{"formula": "wurtzite ZnS", "sg": "P63mc", "xc": "PBEsol", "static dielectric constant": 8.8, "measured": "ZnS (zincblende, F-43m): static permittivity = 8.1"}
{"formula": "WO₃ (tungstia)", "sg": "Ama2, no. 40", "case": "lattice fixed to that of CrO₃", "xc": "PBE+D3(BJ)", "static dielectric constant": 6.2, "measured": "unstrained WO3 (P21/c): static permittivity = 300"}
{"formula": "BiSrO₂I", "sg": "Cmcm, no. 63", "case": "biaxially strained by -0.5% in the (010) plane", "xc": "PBEsol", "static dielectric constant": 13.3}
{"formula": "GaCuMg₄O₆", "sg": "P2/m, no. 10", "xc": "PBEsol", "remark": "doubtful", "static dielectric constant": 36.0}
{"formula": "Al₂O₃ (aluminum(III) oxide)", "sg": "R-3, no. 148", "xc": "PBE", "static dielectric constant": 9.8, "measured": "Al2O3 (corundum, R-3c): static permittivity = 9.8 (possibly at 500 C)"}
{"formula": "SnS₂ (stannic sulfide)", "sg": "I-42d, no. 122", "xc": "LDA", "static dielectric constant": 12.4, "measured": "SnS2 (P-3m1): static permittivity = 17.8 (in the basal plane)"}
{"formula": "ordered Sc₀.₂₅In₀.₂₅Al₀.₅N", "sg": "P2/m, no. 10", "xc": "PBEsol", "static dielectric constant": 32.5}
{"formula": "delafossite CuScO₂", "sg": "R-3m, no. 166", "case": "+2.4% axial strain along [0001] at fixed cross-section", "xc": "PBEsol", "static dielectric constant": 14.3}
{"formula": "ordered Hg₀.₂₅Zn₀.₇₅S", "sg": "P3m1, no. 156", "case": "+1.5% biaxial strain in (0001), no Poisson relaxation", "xc": "PBE", "remark": "doubtful", "static dielectric constant": 12.4}
{"formula": "ZnHgMgS₃", "sg": "P3m1, no. 156", "case": "biaxially strained by -0.8% in the (0001) plane", "xc": "PBEsol", "remark": "doubtful", "static dielectric constant": 11.1}
{"formula": "Al2PCl", "sg": "Pmn21", "xc": "PBE", "static dielectric constant": 11.0}
{"formula": "AlInO₃", "sg": "P6₃/mmc, no. 194", "xc": "PBE", "static dielectric constant": 10.7}
{"formula": "Y2InN3", "sg": "P-3m1", "case": "at 10 GPa", "xc": "PBE+D3(BJ)-ATM", "static dielectric constant": 35.6}
{"formula": "wurtzite AlN", "sg": "P63mc", "xc": "PBEsol", "static dielectric constant": 8.5, "measured": "static permittivity = 8.7 (at 10 GHz)"}
{"formula": "rock-salt KCl", "sg": "Fm-3m", "xc": "PBE", "static dielectric constant": 5.6, "measured": "static permittivity = 4.49 (4.2 K)"}
{"formula": "ordered Sr₀.₅Ca₀.₅O", "sg": "R-3m, no. 166", "xc": "LDA", "static dielectric constant": 16.6}
{"formula": "AgNaCl₂", "sg": "P4/mmm, no. 123", "xc": "PBE", "static dielectric constant": 11.5}
{"formula": "zinc-blende SiGe", "sg": "F-43m", "case": "+1.8% shear strain between [110] and [001]", "xc": "r2SCAN", "static dielectric constant": 13.0}
{"formula": "ordered Hg₀.₅Mg₀.₅S", "sg": "P3m1, no. 156", "case": "+1% axial strain in the [0001] direction", "xc": "PBE", "remark": "doubtful", "static dielectric constant": 12.8}
{"formula": "B₄As₃Sb", "sg": "Cm, no. 8", "case": "biaxially strained by -2% in the (001) plane", "xc": "PBEsol", "remark": "doubtful", "static dielectric constant": 10.5}
{"formula": "LaOI", "sg": "P4/nmm", "xc": "PBE+D3(BJ)", "remark": "doubtful", "static dielectric constant": 12.1}
{"formula": "InGaAl2N4", "sg": "P-42m", "xc": "r2SCAN+D3(BJ)", "static dielectric constant": 9.4}
{"formula": "InAlP2", "sg": "P-4m2", "case": "+2.4% uniaxial strain along [001]", "xc": "PBEsol", "static dielectric constant": 12.2}
{"formula": "ordered Ga₀.₅Al₀.₅N", "sg": "Pmc2₁, no. 26", "xc": "r2SCAN", "static dielectric constant": 9.0}
{"formula": "ordered AlP₀.₅As₀.₅", "sg": "P3m1, no. 156", "case": "biaxially strained by -1% in the (0001) plane", "xc": "r2SCAN", "static dielectric constant": 9.8}
{"formula": "Ca2Cl3Br", "sg": "P3m1", "xc": "PBE+D3(BJ)", "static dielectric constant": 5.4}
{"formula": "Ir₃CoHf₄Sb₄", "sg": "P-43m, no. 215", "xc": "PBEsol", "remark": "doubtful", "static dielectric constant": 22.3}
{"formula": "rorisite (CaFCl)", "sg": "P4/nmm", "case": "+3.6% biaxial strain in the (100) plane", "xc": "PBE", "static dielectric constant": 14.5}
{"formula": "natroxalate (NaCO₂)", "case": "+1% axial strain along [010] at fixed cross-section", "xc": "PBEsol", "static dielectric constant": 6.0}
{"formula": "AlIn₂P₂As", "sg": "Imm2, no. 44", "case": "-2% axial strain in the [010] direction", "xc": "PBEsol", "remark": "doubtful", "static dielectric constant": 13.5}
{"formula": "chalcopyrite silver thioaluminate", "xc": "PBE", "static dielectric constant": 8.4}
{"formula": "PbF₂ (plumbous fluoride)", "sg": "Fm-3m, no. 225", "case": "Aea2 (Aba2) before optimization", "xc": "PBEsol", "remark": "doubtful", "static dielectric constant": 25.3, "measured": "static permittivity = 29.3 (cubic, temperature doubtful, printed as about 20 K)"}